r2SCAN+rVV10 run on AuCrSe2 (R3m) finished: max. atomic spin moment ms = 3.032 μ_B
DFT-PBEsol run on CuPbF6 (R-3) finished: formation energy per atom = -1.74 eV per atom
r2SCAN+rVV10 run on TiV2Mo (Fm-3m) finished: mean density of states in a window of roughly ±0.2 eV centred on EF = 1.704 states/eV per atom, ⟨vF⟩ = 3.655 10⁵ m/s
DFT-PBEsol run on LaCo2B2 (I4/mmm) finished: ρ0λ along c = 10.77 10⁻¹⁶ Ω m²
DFT-PBEsol run on Rb2LaAgI6 (P-3m1) finished: computed lowest direct bandgap = 2.317 eV
DFT-HSE06 run on Hf2WAl3 (R-3m), uniaxial [0001] strain of +3% finished: mean density of states in a window of roughly ±0.2 eV centred on EF = 0.466 states/eV per atom, E_strained − E_unstrained = 11.86 meV/atom, uniaxial stress (tension positive) = 7.041 GPa
r2SCAN+SOC run on CaPdZnGa (R3m) finished: average volume per atom = 20.7 Å³ per atom
DFT-r2SCAN run on A15 trichromium silicide, -1.2% biaxial strain parallel to (001) finished: average volume per atom = 11.0 Å³ per atom [expt.: unstrained Cr3Si (Pm-3n): volume = 11.81 Å³/atom (diffraction)]
DFT-r2SCAN run on SnGe3 (P-4m2), [110]–[001] shear strain: +1.12% finished: mean distance to the closest neighbouring atom = 2.525 Å, minimum distance from Sn to its nearest neighbors = 2.616 Å, longest Sn bond length in the first coordination shell = 2.624 Å
DFT-HSE06 run on rock salt zirconium mononitride, uniaxial ε_[111] = +3%, ε⊥ = 0 finished: computed VBM–CBM gap = 0.00 eV [expt.: unstrained ZrN (NaCl type, Fm-3m): band gap = 0 eV (a metal, no gap)]
PET-MAD-S 1.6 (machine-learned potential) run on Ca2Br7Cl (P1) finished: VRH shear modulus G = 8.68 GPa, Hill Young's modulus EH = 22.24 GPa, maximum phonon frequency at Γ (simulation cell) = 305.8 cm-1, CaCl4–CaBr4 mixing energy (P-1 endmembers as reference) = 26.13 meV/atom, Voigt-Reuss-Hill Poisson ratio ν_VRH = 0.281, polycrystalline longitudinal sound velocity = 2.808 km s⁻¹
rev-vdW-DF2 run on MgZrSb (P4/nmm) finished: average volume per atom = 23.1 Å³ per atom
vdW-DF-cx run on ZrIrCuZn (I-4m2), with the lattice vectors of ZrIrPtZn finished: mean density of states in a window of roughly ±0.2 eV centred on EF = 0.597 states/eV per atom, ⟨vF⟩ = 3.110 10⁵ m/s
DFT-r2SCAN run on In4GaAs3Sb2 (R3m), +0.5% biaxial strain parallel to (11-20) finished: c lattice constant = 54.22 Å, density ρ = 5.486 g/cm3, mean distance to the closest neighbouring atom = 2.658 Å, minimum distance from In to its nearest neighbors = 2.638 Å, longest In bond length in the first coordination shell = 2.838 Å, εzz (z normal to the (11-20) plane) = -0.454 %
r2SCAN0+SOC run on BaSr3Sb2O (I4mm) finished: average volume per atom = 31.8 Å³ per atom
rVV10 run on CuAu-ordered copper gallium selenide (remark: without LO-TO splitting) finished: highest-frequency Γ mode without LO–TO splitting = 240 cm-1 [expt.: CuGaSe2 (I-42d): highest zone-centre phonon = 257 cm⁻¹ (polarised infrared reflectivity)]